RPBE run on Al1 Co1 Pt2 in P3m1, under 10 GPa finished: magnetization M = 0.33 Bohr magnetons per atom
CHGNet 0.3.0 (machine-learned potential) run on cubic perovskite barium iridium trioxide finished: V/N = 13.6 Å³ per atom [expt.: volume = 13.79 Å³/atom (diffraction)]
r²SCAN run on Ge1 Si7 in R3m finished: V/N = 20.4 Å³ per atom
GGA-PBE run on Na3VAs2Cl2 in Fmm2, at 1 GPa finished: electron effective mass m* = 0.75 m₀
GGA-PBEsol run on B2 lithium auride (remark: doubtful) finished: average vF = 8.827 10⁵ m/s
GGA-PBEsol run on cubic LaAlO3 in Pm-3m, +4.5% biaxial strain in the (111) plane (remark: doubtful) finished: harmonic mean of the directional hole effective masses = 0.940 m₀
vdW-DF-cx run on Ti2S2SeTe in P3m1 finished: electronic DOS in a window of about ±0.2 eV centered on the Fermi energy = 0.369 states/eV per atom
GGA-PBEsol run on delafossite ScCuO2 in R-3m, +2.4% uniaxial strain along [0001] finished: strain energy Es = 6.839 meV per atom, uniaxial tensile stress (negative in compression) = 7.419 GPa
GGA-PBE run on KLi2AuO2 in I4mm, +1.5% uniaxial strain along [110] finished: a-axis lattice constant = 3.960 Å, c-axis length = 11.55 Å, mass density = 5.172 g/cm3, nearest-neighbor distance averaged over all atoms = 2.126 Å, minimum distance from O to its nearest neighbors = 2.018 Å, maximum first-shell O–neighbour separation r_max = 2.308 Å
GGA-PBE run on Al1 Bi1 Ga1 P1 in P1 finished: V/N = 26.5 Å³ per atom
GGA-PBEsol run on La2Ni2GaAs in Imm2, +1% biaxial strain in the (001) plane finished: electronic DOS in a window of about ±0.2 eV centered on the Fermi energy = 0.640 states/eV per atom, strain energy Es = 1.105 meV per atom, average in-plane stress (tensile positive) = 1.007 GPa
mBJ run on LuTaO₄ (lutetium orthotantalate) in P4̄m2, under 9 GPa finished: calculated electronic band gap = 4.05 eV